Calculated properties

MoN in P63/mmc, +3% shear strain between [11-20] and [1-100] / PBEsol / calculated bandgap energy: 0.00 eV; vs observed: unstrained MoN (hexagonal, ordered, P63mc): band gap = 0 eV (a metal, no gap)
ordered GeS0.5Te0.5 in Cm, 4 GPa / PBE / calculated bandgap energy: 0.32 eV
beta-molybdenum digermanide, +1% isotropic strain within the (001) plane / r2SCAN+rVV10 / calculated bandgap energy: 0.00 eV; vs observed: unstrained MoGe2 (phase not stated): band gap = 0 eV (metallic, no gap)
LiCl in I4/mmm / rev-vdW-DF2 / calculated bandgap energy: 5.45 eV; vs observed: LiCl (Fm-3m): band gap = 9.5 eV (approximate, exciton absorption not clearly separated, optical absorption)
ZnSn3O4 in P4mm / HSE06@PBE / calculated bandgap energy: 1.75 eV
NaLaGe2O6 in I-42m, at the lattice parameters of NaLaSn2O6 / HSE06@PBE / calculated bandgap energy: 0.86 eV
WMoSe2S2 in P3m1 / LDA (VWN) / calculated bandgap energy: 0.67 eV; vs observed: WMoSe2S2 (alloy, P63/mmc): optical gap = 1.74 eV (nanostructure, UV-Vis absorbance)
SiC in P63mc / PBEsol / calculated bandgap energy: 1.86 eV; vs observed: SiC (phase not stated): band gap = 3.0 eV (indirect, at low temperature)
CdZnSSe in Pmm2, -1% isotropic strain within the (010) plane / PBE / calculated bandgap energy: 0.87 eV; vs observed: Cd0.5Zn0.5S0.5Se0.5 (wurtzite, P63mc): band gap = 2.43 eV (film, 300 K, optical transmission)
CDP in P21/m, uniaxial strain ∥ [001]: -4.5% / HSE06 / calculated bandgap energy: 7.17 eV
TiNbAlC in P-3m1, +2.4% [1-100] uniaxial strain, lateral dimensions fixed / LDA / calculated bandgap energy: 0.00 eV
Ga5AlN6 in R3, uniaxial strain ∥ [0001]: -1% / PBEsol / calculated bandgap energy: 2.30 eV
pyrochlore Bi2Os2O7, -0.75% isotropic strain within the (001) plane / PBEsol / calculated bandgap energy: 0.00 eV
InHF2 in P4/mmm / PBE / calculated bandgap energy: 0.95 eV
TiWAl4 in Amm2 / RPBE / calculated bandgap energy: 0.00 eV
YScGaN3 in P3m1 / GW (G₀W₀@PBEsol) / calculated bandgap energy: 1.66 eV